Simulation summary

We ran r2SCAN meta-GGA on the (10-11) surface of AlB2-type TaB2 (P6/mmm) (12.4 Å film) and found that its mean distance to the nearest neighbour is 1.963 Å, its distance between the film's outermost nuclei is 11.05 Å and its shortest distance between two atoms is 1.691 Å. We ran MS-B86bl on titanium aluminide (#141) (remark: doubtful: it includes the strain energy of another functional's geometry) and found that its energy of formation is -0.38 eV/atom. In the lab, TiAl (P4/mmm) shows a formation enthalpy of -80.2 kJ/mol. When Li substituting for Si in YSi2 (P6/mmm) (12.5% Li) is calculated with r2SCAN meta-GGA, the lattice constant a is 4.070 Å, the lattice constant c is 3.990 Å, the mean distance from the doped site to its 3 nearest neighbours is 2.322 Å and the change in volume per atom is -0.539 %. We ran DFT (PBEsol) on a (001)-oriented AlGa2Sr surface (#62) (11.4 Å thin film) and found that its surface energy is 0.89 J/m2.